DFT results

tetragonal La2Ag3Al4Ge (P-4m2); r²SCAN; volume: 21.1 Å³ per atom
triclinic C6H5BrN2 (P-1); r2SCAN+D3(BJ); volume: 12.1 Å³ per atom
A15 Nb3Si, +0.8% uniaxial strain along [001]; GGA-PBEsol; volume: 16.3 Å³ per atom; vs observed: unstrained Nb3Si (Pm-3m): volume = 18.79 Å³/atom (diffraction)
orthorhombic ordered In0.8Ga0.2As0.1P0.1Sb0.8 (C222); MACE-MPA-0 (machine-learned potential); volume: 33.1 Å³ per atom